First-principles data

| Compound | Symmetry | System | Method | Remark | Result | measured |
|---|---|---|---|---|---|---|
| monoclinic Au4CdAl3Ba3 | Cm | - | PET-MAD-S 1.6 (machine-learned potential) | - | bulk modulus B_0 37 GPa | - |
| monoclinic ordered In0.25Ga0.5Al0.25As | Pm | ε_[100] = -0.75%, uniaxial | PET-OMat-S (machine-learned potential) | - | E_strained − E_unstrained 0.401 meV/atom; uniaxial stress σ (positive in tension) -0.665 GPa | - |
| monoclinic C10H4As2S2 | P21/c | - | r2SCAN+D3(BJ) | - | average electron effective mass 2.32 m0 | - |
| monoclinic BaTi2O5 (barium dititanate) | C2/m | - | r2SCANh | - | calculated energy band gap 3.09 eV | BaTi2O5 (C2): band gap = 3.4 eV (single crystal, optical absorption edge) |
| body-centered tetragonal niobium dioxide | I41/a | biaxially strained by -0.5% in the (001) plane | r2SCAN meta-GGA | - | calculated minimum direct energy gap 0.795 eV | - |
| cubic Co4NbTi | F-43m | - | DFT (PBEsol) | - | net magnetization 0.16 μB/atom | - |
| RbV2S2O | P4/mmm | - | DFT (PBEsol) | - | E_f -1.49 eV/atom | - |
| trigonal Sn2PdAuNi8 | P3m1 | - | HSE06 hybrid DFT | - | calculated energy band gap 0.00 eV | - |
| tetragonal CdGa2O4 (cadmium gallate) | P-42m | - | WC | - | E_f -1.52 eV/atom | CdGa2O4 (Fd-3m): formation enthalpy = -1356 kJ/mol (298 K, Kubaschewski's thermochemical tables) |
| rhombohedral PbLa2I2 | R-3m | biaxially strained by +0.5% in the (001) plane | DFT-LDA | - | onset of the high-absorption region (α ≥ 10/μm) 0.586 eV; reflectivity at 589 nm 27.02 %; RI at 589 nm 2.332; extinction coefficient κ (λ = 589 nm) 1.296; RI at 193 nm 1.039; extinction coefficient κ (λ = 193 nm) 1.759 | - |
| monoclinic ordered SnS1.5Se0.5 | C2/m | - | r2SCAN+D3(BJ) | - | mean atomic volume 23.8 Å3/atom | - |
| 1T-VTe2 | P-3m1 | +3% biaxial strain in the (0001) plane | LDA+SOC | - | DOS near E_F (about ±0.2 eV) 0.910 states/eV per atom; largest atomic spin magnetic moment 0.842 μ_B; largest single-atom μ_orb (magnitude) 0.004 μ_B | - |
| trigonal MoTiW2Te8 | P3m1 | ε_[1-100] = +1.6%, uniaxial | r2SCAN+rVV10 | - | length of lattice vector a 3.631 Å; unit-cell parameter c 28.19 Å; ρ_calc 7.984 g/cc; mean distance to the closest neighbouring atom 2.740 Å; smallest first-neighbour distance of molybdenum 2.732 Å; maximum first-shell Mo–neighbour separation r_max 2.747 Å | - |
| tetragonal Al3ReTi2Sc2 | I-4m2 | - | PET-OMat-S (machine-learned potential) | - | E_f -0.38 eV/atom | - |
| rhombohedral ordered Ge1.5Sn0.5C3 | R3m | - | revTPSS | - | calculated energy band gap 0.00 eV | - |
| tetragonal ordered NaIn0.5Ga0.5Se2 | I-4 | - | PET-OMAD-S+D3(BJ) (machine-learned potential) | doubtful: it relaxed to a cell whose proportions differ from the given one's by over 8% | E_f -0.76 eV/atom | - |
| tetragonal SnCaS2 | P4/mmm | - | PET-OMat-S+D3(BJ) (machine-learned potential) | - | mean atomic volume 23.4 Å3/atom | - |
| InTi2N MAX phase | - | biaxially strained by +3% in the (0001) plane | DFT-LDA | - | calculated energy band gap 0.00 eV | unstrained InTi2N (Cr2AlC type, P63/mmc): band gap = 0 eV (a metal, no gap) |
| Ge2Bi2S5 | - | sheet, on the lattice of Ge2Bi2Se5 | HSE12s | - | VBM depth below vacuum 6.34 eV | - |
| tetragonal ordered AlAs0.2Sb0.8 | I-4 | - | DFT (PBEsol) | - | mean atomic volume 27.9 Å3/atom | - |
| ScB3N4 | P-43m | P-42m order | DFT-LDA | - | mean atomic volume 7.6 Å3/atom | - |
| IrRu5 | Cmmm | -3% biaxial strain in the (001) plane, other dimensions held | TM | - | DOS near E_F (about ±0.2 eV) 0.920 states/eV per atom | - |
| tetragonal GaRu5Hf4 | P4/mmm | - | DFT (PBEsol) | - | bulk modulus B_0 214 GPa | - |
| orthorhombic NiLaO3 | Imma | - | SOGGA | - | DOS near E_F (about ±0.2 eV) 0.368 states/eV per atom | - |
| YScGaN3 | Imm2 | at 2.5 GPa | LAK | - | average electron effective mass 0.41 m0 | - |
| orthorhombic AlFeSi2 | Cmcm | ε_[001] = +3%, uniaxial | TPSS | - | DOS near E_F (about ±0.2 eV) 0.358 states/eV per atom | - |
| rhombohedral LaClAt2 | R3m | (0001) biaxial strain, ε_∥ = +3%, ε_⊥ = 0 | HSE06+D3 | - | mean distance to the closest neighbouring atom 3.240 Å; smallest first-neighbour distance of chlorine 2.892 Å; maximum first-shell Cl–neighbour separation r_max 2.892 Å | - |
| tetragonal Cu6Si | P4/mmm | - | DFT (PBEsol) | - | ρ_calc 7.870 g/cc; mean distance to the closest neighbouring atom 2.389 Å; length of lattice vector a 3.972 Å; unit-cell parameter c 5.475 Å; mean first-shell distance at the Cu site 2.522 Å | - |
| tetragonal Al2LaBaO6 | P4/mmm | - | PET-OMat-S (machine-learned potential) | - | mean atomic volume 11.7 Å3/atom | - |
| C14H8Se2 | Pbca | at 1 GPa | r2SCAN+D3(BJ) | - | mean atomic volume 10.5 Å3/atom | C14H8Se2 (Pbca) at ambient pressure: volume = 11.95 Å³/atom (293 K, diffraction) |
| trigonal NiPt2Ti3Si3 | P3m1 | - | PET-OMat-S (machine-learned potential) | - | mean atomic volume 16.2 Å3/atom | - |
| cubic ZnBaNaSb | F-43m | - | PET-OMat-S+D3(BJ) (machine-learned potential) | - | mean atomic volume 30.4 Å3/atom | - |